First-principles data

Crystal	Symmetry	System	expt.	Method	Remark	Result
Nb4AlN3	P63/mmc	-	-	r²SCAN-L	-	atomic volume 12.5 Å³/atom
CaEu2Al6Ge6	P-31m	-3% biaxial strain in the (0001) plane	-	DFT-PBEsol	-	mean density of states in a window of roughly ±0.4 eV centred on E_F 0.979 states/eV per atom; spin polarisation in the vicinity of the Fermi level 87.61 %; maximum site-projected spin moment 6.523 μ_B; strain energy 19.22 meV/atom; average in-plane normal stress (+ tensile, − compressive) -5.026 GPa
NpSO5	-	two-dimensional structure, biaxial in-plane strain ε = +1.2%	-	N12	-	maximum site-projected spin moment 1.113 μ_B
Ge3TeSeS4	-	two-dimensional structure	-	rSCAN	doubtful	conduction-band effective mass 0.27 m0
SrAuO2	C2/m	uniaxial [010] strain of -1.5%	-	DFT-r2SCAN	-	calculated minimum direct band gap 2.010 eV
YAgSn	P63mc	(0001) biaxial strain, ε = +3.6%	-	DFT-r2SCAN	-	atomic volume 25.0 Å³/atom
VMn2Si	P4/mmm	+3% biaxial strain in the (001) plane, other dimensions held	-	vdW-DF2	-	net magnetic moment μ 0.24 Bohr magnetons per atom
SrHSeBr	P63mc	-	-	DFT-r2SCAN	-	hole conductivity effective mass (directional harmonic mean) 1.375 m0; arithmetic mean of the Voigt and Reuss shear moduli 4.26 GPa; VRH-averaged elastic modulus E 11.93 GPa; elastic stiffness coefficient c11 25.69 GPa; elastic stiffness coefficient c12 23.26 GPa
Ti5MnRh4	P4/mmm	-	-	DFT-PBEsol	-	lowest Γ-point phonon frequency excluding acoustic modes (imaginary reported as negative) 45.94 cm^-1
alpha-Fe	-	uniaxial [111] strain of -0.8%	unstrained Fe (Im-3m): band gap 0 eV (a metal, no gap)	LDA+SOC	-	calculated band gap 0.00 eV
Y2Ni3	Cmce	-	-	DFT-r2SCAN	-	bulk modulus K 106 GPa
CsLuZnF6	P312	on the lattice of CsScZnF6	-	HSE06+BSE	doubtful	binding energy of the first direct exciton 3.238 eV; excitation energy of the lowest-lying bright excitonic state 4.911 eV; real part of the complex refractive index at 589 nm with excitonic effects 1.525
C18H10Cl2N2O4	P21/c	-	-	r²SCAN+D3(BJ)	-	distance from N to its farthest first-shell neighbor 1.085 Å
Zn2GaIn	Pmma	-	-	DFT-PBEsol	-	atomic volume 18.0 Å³/atom
TiCl2	Fmm2	(010) biaxial strain, ε = +1%	-	rVV10	-	calculated minimum direct band gap 0.856 eV
In2Ga2AsSb3	R-3m	at the lattice parameters of In2Ga2PSb3	-	HSE12s	doubtful	mean density of states in a window of roughly ±0.2 eV centred on E_F 0.415 states/eV per atom